First-principles data

[RPBE] monoclinic O₆Si₂Sn (space group C2, #5): computed lowest direct band-gap energy E_dir = 3.561 eV
[HSE06@PBE] wurtzite GaP: computed lowest direct band-gap energy E_dir = 2.254 eV [measured: GaP (P63mc): band gap 2.19 eV (nanostructure, film, 10 K, photoluminescence excitation)]
[hybrid DFT (HSE06)] m-O₂Zr: computed lowest direct band-gap energy E_dir = 5.250 eV [measured: smallest direct gap 5.3 eV (monoclinic, electron energy loss spectroscopy)]
[hybrid DFT (HSE06)] orthorhombic ordered Sr₀.₅Ba₀.₅TiO₃ (space group Amm2, #38): computed lowest direct band-gap energy E_dir = 3.861 eV [measured: Sr0.5Ba0.5TiO3 (alloy, Pm-3m): smallest direct gap 3.96 eV (film, optical transmittance)]
[PBE+D3(BJ)] rhombohedral S₂Se₄Sn₃ (space group R3, #146), under 1.5 GPa pressure: computed lowest direct band-gap energy E_dir = 0.821 eV
[hybrid DFT (HSE06)] orthorhombic InO₆Pb₂V (space group Pmm2, #25): computed lowest direct band-gap energy E_dir = 2.361 eV
[HSE06@PBE] cubic double perovskite Ba₂BiO₆Sb, (001) biaxial strain, ε∥ = +2.4%, ε⊥ = 0: computed lowest direct band-gap energy E_dir = 3.883 eV
[DFT (LDA)] monoclinic ordered GeS₀.₂₅Se₀.₅Te₀.₂₅ (space group Pm, #6): computed lowest direct band-gap energy E_dir = 0.605 eV
[HSE06@PBE] beta-Li₃N, under biaxial strain of +0.75% in the (10-10) plane: computed lowest direct band-gap energy E_dir = 3.352 eV
[HSE03] orthorhombic O₄SiTi (space group Cmmm, #65), under biaxial strain of -1.5% in the (010) plane: computed lowest direct band-gap energy E_dir = 2.399 eV
[DFT-PBEsol] ordered AlSe₀.₅S₀.₅, two-dimensional crystal, biaxially strained in plane by -0.75%: computed lowest direct band-gap energy E_dir = 2.641 eV
[PBEsol+D3] zinc-blende CdS (space group F-43m), -0.5% biaxial strain in the (110) plane: computed lowest direct band-gap energy E_dir = 0.949 eV [measured: unstrained CdS (sphalerite, F-43m): band gap 2.4 eV]